{"compound": "Eu2FeH6", "space_group": "Fm-3m", "system": "+1% biaxial strain in the (001) plane", "method": "r2SCAN", "maximum local spin moment [Bohr magnetons]": 6.804, "strain energy per atom [meV atom⁻¹]": 0.878, "average in-plane stress (σ_xx + σ_yy)/2 (tensile > 0) [GPa]": 1.301}
{"compound": "Na3CrH6", "space_group": "R-3", "method": "PBEsol", "maximum local spin moment [Bohr magnetons]": 2.192}
{"compound": "InGaAlVAs4", "space_group": "Pm", "method": "optB86b-vdW", "maximum local spin moment [Bohr magnetons]": 1.829}
{"compound": "CaMnO8S2", "space_group": "C2/m", "system": "in the unit cell of CaCoS2O8", "method": "AM05", "maximum local spin moment [Bohr magnetons]": 4.104}
{"compound": "RuAlCl6", "space_group": "R-3m", "system": "+2% uniaxial strain along [0001], other dimensions held", "method": "LDA", "remark": "not the ground state", "maximum local spin moment [Bohr magnetons]": 0.727}
{"compound": "AgMnInTe3", "space_group": "P1", "system": "+3% biaxial strain in the (100) plane, other dimensions held", "method": "r2SCANh", "maximum local spin moment [Bohr magnetons]": 4.472}
{"compound": "MoO6TaV2", "space_group": "R3", "system": "P = 5 GPa", "method": "PBEsol+SOC", "remark": "doubtful", "maximum local spin moment [Bohr magnetons]": 1.946, "max. abs. orbital moment on a single atom [Bohr magnetons]": 0.039}
{"compound": "AuBaCuF6", "space_group": "C2", "method": "HSE06", "maximum local spin moment [Bohr magnetons]": 0.786}
{"compound": "CoGa2Se4", "space_group": "I-42m", "system": "-0.75% isotropic strain within the (001) plane", "method": "HISS", "maximum local spin moment [Bohr magnetons]": 2.639, "strain energy per atom [meV atom⁻¹]": 0.806, "average in-plane stress (σ_xx + σ_yy)/2 (tensile > 0) [GPa]": -0.723}
{"compound": "Ca5O6V", "space_group": "C2/m", "method": "PBEsol+SOC", "remark": "not the ground state", "maximum local spin moment [Bohr magnetons]": 2.453, "max. abs. orbital moment on a single atom [Bohr magnetons]": 0.037}
{"compound": "β-As2Co2O7", "space_group": "C2/m", "system": "P = 5 GPa", "method": "HSE06", "maximum local spin moment [Bohr magnetons]": 2.710}
{"compound": "K3Pr2S6Y", "space_group": "C2/m", "method": "PBEsol", "maximum local spin moment [Bohr magnetons]": 1.973, "ΔE_mix vs. R-3m KPrS2 and R-3m KYS2 [meV atom⁻¹]": 5.336}
{"compound": "CuV2O6", "space_group": "P-1", "system": "+0.5% uniaxial strain along [001]", "method": "r2SCAN+rVV10", "maximum local spin moment [Bohr magnetons]": 0.677, "measured": "unstrained CuV2O6 (triclinic, P-1): ordered moment 0.72 μB (for Cu, 0 K, powder neutron diffraction with NMR extrapolation)"}
{"compound": "RbVI3", "space_group": "P63/mmc", "method": "r2SCAN", "remark": "not the ground state", "maximum local spin moment [Bohr magnetons]": 2.792, "measured": "ordered moment 1.4 μB (for V, extrapolated to 0 K)"}
{"compound": "AlCoMn2", "space_group": "F-43m", "system": "-1% [001] uniaxial strain", "method": "HLE17", "maximum local spin moment [Bohr magnetons]": 3.761}
{"compound": "CoF6Fr", "space_group": "R-3", "system": "in the unit cell of FrRhF6", "method": "r2SCAN", "maximum local spin moment [Bohr magnetons]": 1.474}
{"compound": "SrCrF6", "space_group": "P312", "system": "on the lattice of SrMoF6", "method": "PBEsol", "maximum local spin moment [Bohr magnetons]": 1.908}
{"compound": "LiLa2RuO6", "space_group": "P21/c", "method": "BLYP", "remark": "not the ground state", "maximum local spin moment [Bohr magnetons]": 1.773, "measured": "ordered moment 2.2 μB (for Ru, give or take 0.2, by neutron diffraction)"}
{"compound": "CaMn2P2", "space_group": "P-3m1", "system": "+0.75% uniaxial strain along [0001]", "method": "HISS", "maximum local spin moment [Bohr magnetons]": 4.572, "measured": "unstrained CaMn2P2 (P-3m1): ordered moment 4.2 μB (single crystal, for Mn, 6 K, single-crystal neutron diffraction)"}
{"compound": "IrLa6O12", "space_group": "R-3", "method": "AM05", "maximum local spin moment [Bohr magnetons]": 1.523}
{"compound": "LaMnAsO6", "space_group": "P312", "system": "on the lattice of LaMnSbO6", "method": "r2SCAN", "maximum local spin moment [Bohr magnetons]": 2.710}
{"compound": "CoGa2S4", "space_group": "I-4", "method": "LMBJ", "maximum local spin moment [Bohr magnetons]": 2.568}
{"compound": "CsI3V", "space_group": "P6_3/mmc", "method": "B3LYP", "remark": "not the ground state", "maximum local spin moment [Bohr magnetons]": 2.832, "measured": "ordered moment 1.64 μB (CsNiCl3 type, for V, neutron diffraction)"}
{"compound": "F6MoSr", "space_group": "P312", "system": "+1.6% isotropic strain within the (11-20) plane", "method": "BLYP", "maximum local spin moment [Bohr magnetons]": 1.048}